How well do first-principles methods describe C2H2CdIN3S (Pbcn)?

Volume. Calculations give 16.28 Å³/atom with r2SCAN+rVV10. In the lab it is 16.57 Å³/atom (293 K, diffraction).